Computed values

HSE06 predicts that the (010) facet of LaTaN2O [Pbcm] (8.4 Å thick film) has a computed band gap of 2.8 eV. Experiment gives bulk LaTaN2O (monoclinic perovskite, C2/m) a band gap of 1.95 eV (powder, UV-vis diffuse reflectance).

r²SCAN predicts that neutral Ga_Al in intermetallic CaGa3Al [I4mm] (simulation box of 25 atoms) has a density of states within about 0.4 eV of the Fermi level of 0.204 states/eV per atom.

HSE06 predicts that the (001) surface of Hf2TiO6 [P42/mnm] (14.0 Å film) has a surface energy of 2.1 J/m².

HSE06 predicts that γ-TaNO has a lattice constant a of 13.04 Å, a lattice constant b of 3.854 Å and a lattice constant c of 6.704 Å. Experiment gives it a = 12.931, b = 3.874, c = 6.698 Å (powder X-ray diffraction, on the paper's own axes).

PBEsol predicts that Ra2SrPo3 [P-3m1] has an energy of formation of -1.4 eV per atom.

HSE06 predicts that Ge substituting for Sn in a sheet of SnPtO4 (25% Ge) has a height between the outermost atoms of 1.948 Å, a mean distance from the doped site to its 6 nearest neighbours of 1.940 Å and a change in area per atom of -2.681 %.

SevenNet-0 (machine-learned potential) predicts that neutral V_Zr (4-fold site) in zirconium copper nitride Zr4CuN2 [P2_1/m] (28-atom simulation cell, with respect to the elemental phases) has a defect formation energy of 3.3 eV.

LDA predicts that In4Bi2SeS7 [Cm] (remark: doubtful: it includes the strain energy of another functional's geometry) has an energy of formation of -0.5 eV per atom.

MS2 gives the (100) facet of AcHO2 [P2_1] (4.2 Å thick film) (remark: doubtful: it includes the strain energy of another functional's geometry) a surface energy of 0.5 J/m².

SevenNet-l3i5 (machine-learned potential) gives I_Se (site 6 of 6) in Hf4SSe6Te [P3m1] (substituted fraction x = 1/24) (remark: doubtful: it includes the strain energy of another functional's geometry) a substitution energy of 0.4 eV.

r2SCAN-L predicts that Rb4OBr2 [I4/mmm] (remark: doubtful: it includes the strain energy of another functional's geometry) has an energy of formation of -1.6 eV per atom.

SCAN+rVV10 gives Al2B4SbPAs4 [Cm] (remark: doubtful) a mean electron mass of 0.34 electron masses.

HSE06+D3 predicts that a free-standing 2D crystal of orange HgI2 [I4_1/amd] (number of layers: 2) has a cleavage energy of 0.2 J/m².

HISS gives TiCo4Ge6 [I-42m] a density of states within about 0.4 eV of the Fermi level of 0.318 states/eV per atom.

PBEsol gives a (110) surface slab of niobium palladium arsenide Nb5Pd4As4 (approx. thickness 7 Å, Ni instead of the outermost Pd) a density of states within about 0.2 eV of the Fermi level of 0.467 states/eV per atom.

PBEsol gives intermetallic Pd3Al [Pm-3m] a density of states within about 0.4 eV of the Fermi level of 0.723 states/eV per atom, a shear modulus (Hill average) of 61.06 GPa, a Young's modulus (Hill average) of 165.6 GPa, an elastic constant C11 of 233.9 GPa, an elastic constant C12 of 170.0 GPa and an elastic constant C44 of 94.13 GPa.

r²SCAN gives neutral V_Nb in intermetallic Hf2NbMo3 [R-3m] (simulation box of 24 atoms) a mean outward shift of the defect site's first shell of neighbours of -0.103 Å and a largest shift of a host atom of 0.104 Å.

TPSS predicts that the (110) facet of cesium lead iodide CsPbI3 [Cmcm] (9.0 Å thick film) (remark: doubtful: it includes the strain energy of another functional's geometry) has a surface energy of 0.1 J/m².

PBEsol gives Sb4SiSe7S [R3m] a volume of 28 Å³ per atom.

r²SCAN gives the lanthanum platinum selenide La6PtSe5 [C2/m] a density of states within about 0.4 eV of the Fermi level of 0.607 states/eV per atom.

r²SCAN predicts that the (110) facet of CsCl-type ScZn (7.0 Å thick film) has a work function of 4.0 eV.

PET-OMat-S (machine-learned potential) predicts that TaNb4Fe [C2/m] has a shear modulus (Hill average) of 37.16 GPa, a Young's modulus (Hill average) of 104.4 GPa, a highest zone-centre vibration of the computed cell of 234.1 cm⁻¹, an energy of mixing from Ta5Fe and Nb5Fe in the C2/m structure of 15.34 meV/atom, a Poisson's ratio (Hill average) of 0.405 and a longitudinal speed of sound in a polycrystal of 4.860 km/s.

HSE06 gives the (10-10) facet of intermetallic Fe3Co2Pt [P-3m1] (10.5 Å thick film) a computed band gap of 0.0 eV.

r2SCAN+SOC gives N_O in NiTeO [P4/nmm] (doped with 12.5% nitrogen) a density of states within about 0.4 eV of the Fermi level of 0.641 states/eV per atom.

HSE06 predicts that the (001) surface of LaRhSi2 [Cmcm] (8.4 Å film) has a work function of 3.9 eV.

HSE06 predicts that neutral V_Sb (site 3 of 5) in Ga4Al6P5Sb5 [P1] (40-atom simulation cell, with respect to the elemental phases) (remark: doubtful: it includes the strain energy of another functional's geometry) has a defect formation energy of 3.5 eV.

r²SCAN predicts that the (010) surface of In4GaPSb4 [Cm] (4.5 Å film) has a surface energy of 0.4 J/m².

r²SCAN gives intermetallic VMoMn2Co12 [Imm2] (remark: doubtful) an energy of formation of 0.1 eV per atom.

r2SCAN+rVV10 predicts that a free-standing 2D crystal of cobalt nickel oxide Co3NiO8 [R-3m] (1 layer thick) has a net moment of 0.2 μB per atom.

HSE06 predicts that the (110) facet of intermetallic Ba5Zn4Ga [P4/mmm] (8.5 Å thick film) has a work function of 2.5 eV.

PBEsol gives Bi_Hg in cinnabar HgTe (substituted fraction x = 1/12) a substitution energy of 0.3 eV.

PBEsol predicts that neutral V_Ba (next to 8 Ba) in intermetallic Ba5Sr4 [I4/mmm] (simulation box of 27 atoms) has a density of states within about 0.4 eV of the Fermi level of 1.492 states/eV per atom.